DFT results

[DFT (r2SCAN)] CdSeS (space group P2_13): cell volume per atom = 23 Å3/atom
[DFT (r2SCAN)] LaNb3O6 (space group Immm): oxygen p-band centre (occupied states only) = -6.20 eV
[optB86b-vdW] BaZnSb2 (space group I4/mmm): magnetization M = 0.0 μ_B/atom
[DFT (r2SCAN)] La2Ni2I (space group Cmmm): crystallographic density D_x = 6.70 g/cm³, ΔE vs. competing phases = 140 meV atom⁻¹, cohesive energy of the solid = 4.32 eV/atom, DOS(E_F) = 0.66 per eV per atom
[r2SCAN+U] FeAl3O6 (space group Cm): crystallographic density D_x = 3.91 g/cm³, ΔE vs. competing phases = 44 meV atom⁻¹
[r2SCAN+U] K3Cr4F12 (space group Pmm2): formation energy from the elements = -2.9 eV/atom
[r2SCAN+U] La4Fe3O12 (space group P-1): theoretical VBM–CBM gap = 0.1 eV
[r2SCAN+U] Cs2ZnNiO4 (space group I-4) (remark: the magnetic order is undecided): magnetization M = 0.0 μ_B/atom
[PBEsol+DMFT at 600 K with a fixed double counting, paramagnetic] ThCoNi4 (space group R-3m), double counting: fixed, kelvin: 600: DMFT gap in the paramagnetic phase = 0.0 eV, correlation-induced mass enhancement calculated with DMFT = 1.7, Sommerfeld coefficient γ per formula unit from DMFT = 33.4 mJ/(mol K²), DMFT long-time local moment along one axis in the paramagnetic state, maximum over sites = 0.6 Bohr magnetons, highest DMFT-calculated instantaneous local moment along the quantization axis = 1.55 Bohr magnetons
[r2SCANh] SrAlSiH (space group P-3m1): theoretical VBM–CBM gap = 0.9 eV [experiment: SrAlSiH (P3m1): band gap = 0.63 eV (powder, optical absorption)]
[DFT-PBE] SrCO3 (strontium carbonate) (space group Pmmn): cell volume per atom = 15 Å3/atom [experiment: SrCO3 (Pnma): volume = 12.84 Å³/atom (diffraction)]
[PBEsol+DMFT at 600 K with a fixed double counting] MnCoIrSi (space group F-43m), double counting: fixed, kelvin: 600: smaller of the magnetic-ion shares of the valence and conduction band edge states in DMFT, taken as 0 when no gap exists or a wide band sets it = 0.0 %
[r2SCAN+rVV10] Al3BO6 (space group Pnma): crystallographic density D_x = 3.79 g/cm³, ΔE vs. competing phases = 4 meV atom⁻¹, cohesive energy of the solid = 6.65 eV/atom
[DFT (r2SCAN)] Mn4O3 (space group P-42m): theoretical VBM–CBM gap = 1.1 eV
[PBE+U] NiF3 (nickel(III) fluoride) (space group R-3): crystallographic density D_x = 4.10 g/cm³
[DFT (r2SCAN)] Rb2ReO4 (space group C2/m): crystallographic density D_x = 4.90 g/cm³, ΔE vs. competing phases = 23 meV atom⁻¹, cohesive energy of the solid = 4.84 eV/atom
[hybrid DFT (HSE06)] CaMg3Se4 (space group P3m1): theoretical smallest direct band-gap energy E_g,dir = 1.78 eV
[DFT (r2SCAN)] Ni4GaGe (space group Pmn2_1): magnetization M = 0.0 μ_B/atom
[hybrid DFT (HSE06)] Li4PbO4 (lithium orthoplumbate) (space group P-43m): formation energy from the elements = -1.6 eV/atom
[DFT (r2SCAN)] YPS (space group P4/nmm): magnetization M = 0.0 μ_B/atom
[DFT-PBE] AgVO3 (silver vanadium trioxide) (space group Cmmm): cell volume per atom = 58 Å3/atom [experiment: AgVO3 (C2/c): volume = 14.08 Å³/atom (diffraction)]
[DFT (r2SCAN)] YPt4Ga (space group P6/mmm): crystallographic density D_x = 14.55 g/cm³, cohesive energy of the solid = 5.80 eV/atom, DOS(E_F) = 0.36 per eV per atom
[HSEsol] NaAl2SbTe2 (space group I-4m2): magnetization M = 0.0 μ_B/atom
[r2SCAN+rVV10 with independent particles and HSE06's gap, at long wavelengths] RbGeH3 (space group Pnma), gap: HSE06, wavelength: 589, thickness: 500: n(0) (IPA) = 1.90, zero-frequency birefringence at the independent-particle level = 0.038
[r2SCAN+rVV10] Ta11W3Pt2Se2 (space group P4mm): formation energy from the elements = -0.3 eV/atom
[r2SCAN+U] FeO (iron monoxide) (space group P2/m): formation energy from the elements = -1.3 eV/atom [experiment: FeO (Fm-3m): formation enthalpy = -263.68 kJ/mol (298 K)]
[DFT (r2SCAN)] CuBe4Al (space group P63mc): cell volume per atom = 9 Å3/atom
[hybrid DFT (HSE06)] orthorhombic neodymium orthochromite: crystallographic density D_x = 7.08 g/cm³, ΔE vs. competing phases = -99 meV atom⁻¹ [experiment: density = 7.088 g/cm³ (perovskite, from unit-cell volume)]
[DFT (r2SCAN)] Au2BeGa2 (space group P3m1): crystallographic density D_x = 10.74 g/cm³, cohesive energy of the solid = 3.32 eV/atom, DOS(E_F) = 0.254 per eV per atom
[r2SCAN+U+rVV10] Mn2OCl2 (space group I-4m2): transport spin polarization for the optimal current direction = 0.0 %, largest altermagnetic splitting between spin-up and spin-down bands = 0.00 eV, average altermagnetic spin splitting = 0.000 eV, energy of the lowest non-altermagnetic order relative to the lowest altermagnetic order = -1.9 meV per magnetic atom
[r2SCAN+rVV10] NaGeO2(OH) (space group P2_1): magnetization M = 0.0 μ_B/atom
[DFT-PBE] InCl (indium monochloride) (space group P6_3/mmc): cell volume per atom = 41 Å3/atom [experiment: InCl (P213): volume = 29.56 Å³/atom (diffraction)]